Compound, Space group, Case, Functional, Remark, Result, experiment
RaUO4, R-3m, -, HSE06, -, theoretical electronic band gap 3.28 eV, -
Au₃Mg(101̄0) surface, P6₃/mmc, -, r²SCAN, -, surface energy γ 0.90 J m⁻², -
CdLi₂Cl₄, Imma, -, HSE06, -, theoretical electronic band gap 5.17 eV, -
Be₄NdKP₄, P3̄m1, -, r²SCAN, -, mean atomic volume 17.5 A^3/atom, -
Nb3Ru, P4/mmm, -, r²SCAN, -, mass per unit volume 9.44 g/cm^3; energy above the convex hull of competing phases -23 meV per atom; E_coh per atom 6.65 eV/atom; electronic DOS g(EF) 0.47 per eV per atom, -
caesium bismuthide, Fm3̄m, -, r2SCAN+rVV10, -, E_form -0.54 eV/atom, -
⅔ CN + ⅓ CF3 on Si(111) at −2% strain, -, -, PBEsol, -, energy change upon grafting 0.379 eV per site, -
Mg₂Ba₃, P4/mbm, -, PBEsol, -, mass per unit volume 3.39 g/cm^3; electronic DOS g(EF) 1.28 per eV per atom, -
CrV2O7, C2, -, r2SCAN+U, -, total magnetic moment per atom 0.20 μB per atom, -
Ba2MgB6O12, R-3, (01-15) surface, r2SCAN+rVV10, -, surface energy γ 0.60 J m⁻², -
La₂C, R3̄m, -, r²SCAN, -, total magnetic moment per atom 0.00 μB per atom, -
Pt₂SmB₂C, I4/mmm, compare: mixture, PBEsol, 4f levels left out, PBEsol equilibrium volume 12.82 A^3/atom; PBEsol formation energy -0.652 eV/atom, -
"Ge impurity in strained Si(001) under Sb (ε = +4%, Δμ_Sb = −0.03 eV)", -, -, r²SCAN, -, surface free energy 0.304 J m⁻²; mean surface stress τ 0.242 N/m; distance to the nearest boundary in the phase diagram 1 eV; energy of the segregated relative to the unsegregated state -0.0528 eV, -
CaYGeBr, P3m1, -, r²SCAN, -, mass per unit volume 3.97 g/cm^3; energy above the convex hull of competing phases 263 meV per atom; E_coh per atom 4.04 eV/atom, -
F-Si(NH)-NH-Si-CN dimer structure, -, -, r2SCAN ΔSCF with a full core hole, -, ΔEB(N 1s) -0.85 eV; Si 2p CLS (left atom) 1.66 eV; Si(2p) core-electron binding energy shift at the right atom 1.31 eV, -
AlLi₂ON, P6₃mc, -, DD-r2SCANH, -, energy by which the lowest direct gap exceeds the band gap with the DD-r2SCANH functional 0.20 eV, -
"InAs, doped with 10^18.6 cm⁻³ Zn, grown at 400 °C with anion share 0.5 and 10^−2.5 bar of hydrogen, annealed at 375 °C", -, -, VASP (PBEsol), -, base-10 logarithm of the hole concentration per cm³ 18.68; log₁₀ of the solubility C_sol in cm⁻³ 20.11; dopant chemical potential relative to saturation -0.392 eV, -
Ag9GaTeS5, P213, -, r2SCAN+rVV10, -, total magnetic moment per atom 0.00 μB per atom, -
K2Te2S, Cc, -, r2SCAN+rVV10, -, total magnetic moment per atom 0.00 μB per atom, -
lead bromofluoride, P4/nmm, -, r2SCAN+rVV10, -, "theoretical smallest direct band-gap energy Eg,dir 2.92 eV", -
Mg₃Na₄Sb₂O₁₀, P1̄, -, r²SCAN, -, mass per unit volume 4.26 g/cm^3; energy above the convex hull of competing phases 10 meV per atom; E_coh per atom 4.45 eV/atom, -
cadmium(II) iodide, P2₁/c, -, r2SCAN+rVV10, -, total magnetic moment per atom 0.00 μB per atom, -
TaCuS₃, Pnma, -, r²SCAN, -, mass per unit volume 5.68 g/cm^3; energy above the convex hull of competing phases -42 meV per atom; E_coh per atom 5.06 eV/atom, -
Rh₅MnSc₂B₂, P4/mbm, -, r²SCAN, -, mean atomic volume 13.3 A^3/atom, volume = 13.43 Å³/atom (diffraction)
half-Heusler PdTiGe, -, -, r²SCAN, -, total magnetic moment per atom 0.00 μB per atom, -
"Sb-doped Cu (dilute limit, +1 GPa, 337 °C)", -, -, PBEsol barriers and modes in the five-frequency model, positive pressure is hydrostatic tension, log₁₀ solute diffusivity (cm²/s) -15.79, -
Ti₄YNd₃O₁₄, R3̄m, -, r²SCAN, -, mean atomic volume 12.3 A^3/atom, -
"type-A NiSi₂/Si interface with Pt first, 1/3 ML P in plane 0 and a doping concentration of 3 × 10²⁰ cm⁻³", -, -, our DFT code (LDA), -, "electron barrier height 0.209 eV; ideal work of separation 2.47 J m⁻²; EF depth into the slab bands 0.00 eV; log10 specific contact resistivity, p-type -8.88 Ω cm²", -
MoVAlO₇, P2₁, -, r²SCAN, -, mean atomic volume 14.9 A^3/atom, "MoVAlO7 (Pnma): volume = 13.97 Å³/atom (293 K, diffraction)"
elpasolite cesium sodium yttrium fluoride, -, -, r²SCAN, -, mass per unit volume 4.44 g/cm^3; energy above the convex hull of competing phases -29 meV per atom; E_coh per atom 4.79 eV/atom, -
Pd6As2P, P-62m, -, r²SCAN, -, total magnetic moment per atom 0.00 μB per atom, -
Y2Cu5As5, I4/mmm, (112) surface, RPBE, -, H adsorption energy (RPBE) 0.17 eV; RPBE adsorption energy of CH₃ 0.93 eV; RPBE ΔΔE_ads (H − CH₃) -0.76 eV, -